First-principles data

In experiments on HfO2 (P21/c), the volume is 11.53 Å³/atom (diffraction). With DFT-PBEsol, we obtain for monoclinic HfO2 (P21/c) a V/N of 11.3 Å³ per atom.
With PBE+D3(BJ), we obtain for Ga2SeS (No. 186) a V/N of 23.2 Å³ per atom.
With PET-MAD-S 1.6 (machine-learned potential), we obtain for BaSr2Pt3Sb3 (R32) a V/N of 28.1 Å³ per atom.
Calculations on NiPt3GeSi3 (No. 6) with PET-OMat-S (machine-learned potential) yield a V/N of 14.9 Å³ per atom.
With PET-OMat-S (machine-learned potential), we obtain for PtSi4 (P4/nbm) a V/N of 15.4 Å³ per atom.
With PET-OMAD-S (machine-learned potential), we obtain for HgZn4Se2STe2 (No. 160) a V/N of 25.0 Å³ per atom.
Experiment gives Ni (Fm-3m) a volume of 10.94 Å³/atom (293 K, diffraction). With DFT-PBEsol, we obtain for bcc Ni a V/N of 10.4 Å³ per atom.
Calculations on Ta3Co2WMo3 (No. 146) with EAM (force field) yield a V/N of 15.6 Å³ per atom.
As measured, SrAu5 (P6/mmm) has a volume of 21.10 Å³/atom (diffraction). With DFT-PBEsol, we obtain for SrAu5 (No. 191) a V/N of 21.1 Å³ per atom.
Calculations on beta-NiH with MACE-MPA-0 (machine-learned potential) yield a V/N of 6.5 Å³ per atom.
With DFT-PBEsol, we obtain for Eu4SeS3 (No. 221) a V/N of 24.2 Å³ per atom.
Calculations on InGaS3 (No. 161) with DFT-PBEsol yield a V/N of 19.9 Å³ per atom.
Calculations on In2ScGaO6 (No. 146) with DFT-r2SCAN yield a V/N of 11.6 Å³ per atom.
Calculations on NaAu2CdGe2 (No. 44) with DFT-PBEsol yield a V/N of 19.7 Å³ per atom.
Calculations on InGaNAs (No. 160) with PET-OMat-S (machine-learned potential) yield a V/N of 19.7 Å³ per atom.
Calculations on Ga2ScInO6 (No. 146) with MACE-MPA-0+D3(BJ) (machine-learned potential) yield a V/N of 11.1 Å³ per atom.
In the lab, As2Te3 (C2/m) shows a volume of 28.25 Å³/atom (diffraction). Calculations on As2Te3 (No. 12) with PBE+D3(BJ) yield a V/N of 27.5 Å³ per atom.
Measurements on Ge (Fd-3m) find a volume of 22.63 Å³/atom (diffraction). With DFT (LDA), we obtain for Ge a V/N of 21.8 Å³ per atom.
In experiments on InS (Pnnm), the volume is 23.29 Å³/atom (diffraction). With PET-MAD-S 1.6+D3(BJ) (machine-learned potential), we obtain for InS (No. 187) a V/N of 26.2 Å³ per atom.
With PET-OMat-S (machine-learned potential), we obtain for Pd4Te3S5 (No. 146) a V/N of 20.1 Å³ per atom.
With DFT-r2SCAN, we obtain for MgAg2La (No. 225) a V/N of 23.6 Å³ per atom.
Calculations on In5GaSe6 (No. 8) with PET-MAD-S 1.6+D3(BJ) (machine-learned potential) yield a V/N of 28.5 Å³ per atom.
With PET-MAD-S 1.6 (machine-learned potential), we obtain for Pd2AuCu3Sn6 (No. 146) a V/N of 19.9 Å³ per atom.
As measured, CdCl2 (R-3m) has a volume of 24.94 Å³/atom (diffraction). Calculations on CdCl2 (No. 166) with MACE-MPA-0+D3(BJ) (machine-learned potential) yield a V/N of 24.7 Å³ per atom.